formula, symmetry, system, experiment, theory, remark, result
CrCo2Te4, C2/m, -, -, PET-OMat-S (machine-learned potential), -, wavenumber of the lowest-lying optical phonon at the Brillouin zone centre (negative if imaginary) 80.80 1/cm
Zr2Ni4GaSb, P-3m1, -, -, DFT-PBEsol, -, wavenumber of the lowest-lying optical phonon at the Brillouin zone centre (negative if imaginary) 102.9 1/cm
Zn2OSe, "P4/nmm, #129", -, -, SevenNet-l3i5 (machine-learned potential), -, wavenumber of the lowest-lying optical phonon at the Brillouin zone centre (negative if imaginary) -95.06 1/cm
Pd4LiAg2, Immm, -, -, SevenNet-0 (machine-learned potential), -, wavenumber of the lowest-lying optical phonon at the Brillouin zone centre (negative if imaginary) 26.40 1/cm
P2S2Se, "Immm, #71", -, -, PET-OMat-S (machine-learned potential), -, wavenumber of the lowest-lying optical phonon at the Brillouin zone centre (negative if imaginary) -234.1 1/cm
LaPtPdIn2, "P4/nmm, #129", -, -, PET-OMat-S (machine-learned potential), -, wavenumber of the lowest-lying optical phonon at the Brillouin zone centre (negative if imaginary) 37.65 1/cm
AgCu2SbTe4, "I-42m, #121", -, -, SevenNet-l3i5 (machine-learned potential), -, wavenumber of the lowest-lying optical phonon at the Brillouin zone centre (negative if imaginary) 29.21 1/cm
Y2MnZrS6, R3, -, -, DFT-PBEsol, -, wavenumber of the lowest-lying optical phonon at the Brillouin zone centre (negative if imaginary) 84.84 1/cm
Rb4KI5, Immm, -, -, PET-OMat-S+D3(BJ) (machine-learned potential), -, wavenumber of the lowest-lying optical phonon at the Brillouin zone centre (negative if imaginary) 20.87 1/cm
CFN, "Pmmn, #59", under an applied pressure of 1.5 GPa, -, rVV10, -, wavenumber of the lowest-lying optical phonon at the Brillouin zone centre (negative if imaginary) 39.87 1/cm
Zn2Sc3AlO8, "R-3m, #166", -, -, SevenNet-l3i5+D3(BJ) (machine-learned potential), -, wavenumber of the lowest-lying optical phonon at the Brillouin zone centre (negative if imaginary) 114.5 1/cm
BeHg4S5, "R3m, #160", -, -, PET-OMat-S (machine-learned potential), -, wavenumber of the lowest-lying optical phonon at the Brillouin zone centre (negative if imaginary) 21.56 1/cm
Mg3CdBeSeTe4, "Cm, #8", -, -, DFT-PBEsol, -, wavenumber of the lowest-lying optical phonon at the Brillouin zone centre (negative if imaginary) 30.43 1/cm
Zr3Ti3Sn2Ge, "P-62m, #189", -, -, DFT-PBEsol, -, wavenumber of the lowest-lying optical phonon at the Brillouin zone centre (negative if imaginary) 110.8 1/cm
C6H5N3OS, "P21, #4", under an applied pressure of 2 GPa, -, rVV10, -, wavenumber of the lowest-lying optical phonon at the Brillouin zone centre (negative if imaginary) 44.67 1/cm
La3Cd2Sn2, "Immm, #71", -, -, MACE-MPA-0 (machine-learned potential), -, wavenumber of the lowest-lying optical phonon at the Brillouin zone centre (negative if imaginary) 29.57 1/cm
Co7Cu, "Fm-3m, #225", -, -, SevenNet-0 (machine-learned potential), -, wavenumber of the lowest-lying optical phonon at the Brillouin zone centre (negative if imaginary) 101.3 1/cm
Ag2HgBr2I2, P1, -, -, GFN1-xTB (tight binding), -, wavenumber of the lowest-lying optical phonon at the Brillouin zone centre (negative if imaginary) 37.63 1/cm
VRuCoAg, "Pmmm, #47", -, -, DFT-PBEsol, doubtful, wavenumber of the lowest-lying optical phonon at the Brillouin zone centre (negative if imaginary) -87.38 1/cm
Sc4AgCu2Zn, R-3m, -, -, DFT-PBEsol, -, wavenumber of the lowest-lying optical phonon at the Brillouin zone centre (negative if imaginary) 74.70 1/cm
BaGe4O9, "P321, #150", -, "refractive index = 1.797 (at 589 nm, in the basal plane, polarizing microscope)", DFT-PBEsol, -, wavenumber of the lowest-lying optical phonon at the Brillouin zone centre (negative if imaginary) 49.32 1/cm; average high-frequency dielectric constant 3.541; isotropically averaged refractive index n(λ → ∞) 1.882; linear birefringence (e-ray index minus o-ray index) -0.020
GdPd2In3, P6/mmm, -, -, DFT-HSE06, -, wavenumber of the lowest-lying optical phonon at the Brillouin zone centre (negative if imaginary) -30.09 1/cm
Tl2NaSmCl6, "Fm-3m, #225", -, -, DFT-PBEsol, -, wavenumber of the lowest-lying optical phonon at the Brillouin zone centre (negative if imaginary) -71.29 1/cm
CdHfNbC, P2/m, -, -, DFT-HSE06, -, wavenumber of the lowest-lying optical phonon at the Brillouin zone centre (negative if imaginary) 61.03 1/cm